Computed values

DFT (LDA) predicts that MoReTe4 (Cm) has a near-Fermi-level density of states (DOS, window half-width ≈ 0.2 eV) of 0.416 states/eV per atom.
DFT-PBE gives SrPbTi2O6 (P4/mmm, No. 123) (+0.75% (001) biaxial strain) an electron effective mass of 0.65 m_e.
optB86b-vdW gives Ge2BiGaTe5 (P3m1, No. 156) (P3m1 chemical order, 30% hetero-pairs) (remark: doubtful: it includes the strain energy of another functional's geometry) a heat of formation of -0.14 eV per atom.
PET-OMAD-S (machine-learned potential) gives 4H-SiC (+0.5% (0001) biaxial strain) a volume per atom of 10.4 Å³ per atom. As measured, unstrained SiC (R3m) has a volume of 10.36 Å³/atom (diffraction).
DFT-PBEsol gives ZrW3C4 (R-3m) a ρ of 13.34 g/cm3, a mean nearest-neighbour (NN) spacing of 2.185 Å, a cell parameter a of 3.122 Å, a unit-cell parameter c of 30.56 Å and a mean W-site bond distance (CN = 6) of 2.179 Å.
DFT-r2SCAN gives Os3NiSb3As5 (Pm) (-3% biaxial strain in the (001) plane) (remark: doubtful) a near-Fermi-level density of states (DOS, window half-width ≈ 0.4 eV) of 0.240 states/eV per atom.
rVV10 gives PaOBr3 (C2/m) (+2.4% shear strain between [100] and [010]) an energy difference ΔE with respect to the unstrained lattice of 0.295 meV per atom and a stress in shear of 0.132 GPa.
DFT-PBEsol predicts that B2 CoFe has a volume per atom of 11.1 Å³ per atom. Experiment gives it a volume of 11.66 Å³/atom (diffraction).
DFT-HSE06 predicts that Sc2AlGaO6 (R3, No. 146) (+1.2% (0001) biaxial strain) has a calculated smallest direct gap of 5.929 eV.
DFT (LDA) gives GaAl2B3N6 (Amm2, No. 38) (under an applied pressure of 4 GPa) a volume per atom of 10.1 Å³ per atom.
r²SCAN+rVV10 gives a sheet of Ti4S4Te3Se (remark: doubtful) an E_vac − EF of 4.79 eV.
DFT (LDA) gives YReOs2Si2 (Cmmm, No. 65) (under an applied pressure of 1.5 GPa) a calculated Eg of 0.00 eV.
PBE+D3(BJ) gives WSeTe (P-6m2, No. 187) (-1.5% (0001) biaxial strain) a lattice strain perpendicular to the (0001) planes of 0.635 %.
DFT-PBE gives Ni4Cu3In7 (P3m1, No. 156) (remark: doubtful) a near-Fermi-level density of states (DOS, window half-width ≈ 0.4 eV) of 0.764 states/eV per atom.
SevenNet-0 (machine-learned potential) gives Ga2Al3P3As2 (Cm, No. 8) (remark: without LO-TO splitting) an ω_max(Γ) of 395 1/cm.
PBE+D3(BJ) gives a sheet of CuAlI4 (-0.5% in-plane biaxial strain) an ionization potential of 4.69 eV.
DFT-PBEsol predicts that Si2VMo2N5 (R3m, No. 160) has a near-Fermi-level density of states (DOS, window half-width ≈ 0.2 eV) of 0.438 states/eV per atom.
DFT (LDA) predicts that AuInCr4S8 (F-43m, No. 216) (without spin polarization) (remark: doubtful: it includes the strain energy of another functional's geometry) has a total energy with respect to the ferromagnetically initialized calculation of 167.8 meV per Cr atom.
SevenNet-l3i5 (machine-learned potential) predicts that Sr2ZrPbO6 (P4/mmm, No. 123) has a lowest q = 0 optical phonon frequency ν_opt (minus sign if imaginary) of -88.04 1/cm.
PET-OMAD-S (machine-learned potential) predicts that Cd6SSe2Te3 (Cm, No. 8) has a heat of formation of -0.46 eV per atom.
PBE+D3(BJ) predicts that Ta2NbMoSe8 (Imm2, No. 44) (+3.6% (010) biaxial strain) has a cell parameter a of 3.512 Å, a unit-cell parameter b of 24.87 Å, a unit-cell parameter c of 6.085 Å, a ρ of 7.388 g/cm3, a mean nearest-neighbour (NN) spacing of 2.596 Å and a shortest Mo–X distance (X in the first shell) of 2.567 Å.
DFT-r2SCAN gives Mo7CrN8 (Cm) (-1.5% biaxial strain in the (001) plane) a near-Fermi-level density of states (DOS, window half-width ≈ 0.4 eV) of 0.419 states/eV per atom.
DFT-r2SCAN predicts that Pt4Ni4GeSi7 (Pm) (-3.6% biaxial strain in the (001) plane) has a near-Fermi-level density of states (DOS, window half-width ≈ 0.4 eV) of 0.297 states/eV per atom.
MACE-MPA-0 (machine-learned potential) predicts that Ta2Si (I4/mcm, No. 140) (-1% (100) biaxial strain) has a lowest q = 0 optical phonon frequency ν_opt (minus sign if imaginary) of 89.86 1/cm.